Task: estimate the DFT-LDA result for ZnZrF6 (P-31c).
Answer: calculated minimum direct band gap 6.010 eV

Q: What does DD-r²SCANH give for PbMgLa2O5 (Immm) (on the lattice of BaMgLa2O5)?
A: The calculated minimum direct band gap is 3.509 eV.

Task: estimate the HSE06 hybrid DFT result for rhombohedral CdHg$_{3}$Zn$_{3}$Te$_{7}$ (cadmium mercury zinc telluride) (R3m, rhombohedral) (+1.2% biaxial strain in the (0001) plane).
Answer: calculated minimum direct band gap 0.747 eV

Q: What does GW (G0W0 from PBEsol) give for triclinic As$_{5}$O$_{14}$Sb$_{3}$ (P$\bar{1}$, triclinic)?
A: The calculated minimum direct band gap is 3.809 eV.

Q: What does DFT (PBEsol) give for cubic Na-Ba-Hg-Bi compound NaBaHgBi (F$\bar{4}$3m, cubic) (+1.5% biaxial strain in the (111) plane)?
A: The calculated minimum direct band gap is 0.663 eV.

Task: estimate the WC result for monoclinic CuHg$_{2}$AlSe$_{4}$ (copper mercury aluminum selenide) (Cm, monoclinic) (+2% uniaxial strain along [001]) (remark: doubtful: the gap is so narrow that the bands may be crossed or inverted).
Answer: calculated minimum direct band gap 0.110 eV

Q: What does B3LYP+SOC give for triclinic C$_{4}$H$_{9}$NO$_{2}$Se (P$\bar{1}$, triclinic) (at 6 GPa)?
A: The calculated minimum direct band gap is 5.061 eV.

Experimentally, N2 (Pa-3) has an optical gap of 8.5 eV (film, 6 K, VUV absorption).
Q: What does HSE06+D3(BJ) give for alpha-nitrogen (Pa$\bar{3}$, cubic)?
A: The calculated minimum direct band gap is 9.474 eV.

Q: What does r²SCAN+D3(BJ) give for monoclinic silicon tetrachloride (C2/c, monoclinic)?
A: The calculated minimum direct band gap is 6.394 eV.

Q: What does DFT-LDA give for Ba2PbMoO6 (C2/m)?
A: The calculated minimum direct band gap is 1.327 eV.

Task: estimate the r²SCAN+rVV10 result for monoclinic Cs$_{4}$MgCdGe$_{2}$ (cesium magnesium cadmium germanide) (C2/m, monoclinic) (on the lattice of Cs4MgCdPb2).
Answer: calculated minimum direct band gap 0.220 eV

Q: What does DFT-LDA give for trigonal YLuIn$_{2}$O$_{6}$ (yttrium lutetium indium oxide) (P$\bar{3}$m1, trigonal)?
A: The calculated minimum direct band gap is 2.010 eV.

Task: estimate the HSE06+D3(BJ) result for monoclinic C$_{14}$H$_{18}$Ag$_{2}$Cl$_{4}$P$_{2}$ (C2/m, monoclinic).
Answer: calculated minimum direct band gap 0.931 eV

Task: estimate the HSE06 hybrid DFT result for Mg2Hg2BeZn3S8 (Pm).
Answer: calculated minimum direct band gap 2.070 eV and median photon energy hν for optical transitions 7.273 eV

Q: What does HSE06 hybrid DFT give for orthorhombic CsRbCaH$_{4}$ (cesium rubidium calcium hydride) (Cmcm, orthorhombic)?
A: The calculated minimum direct band gap is 4.142 eV.

Q: What does r²SCANh give for trigonal Mg$_{4}$S$_{3}$Te$_{3}$Zn$_{2}$ (P3m1, trigonal)?
A: The calculated minimum direct band gap is 2.474 eV.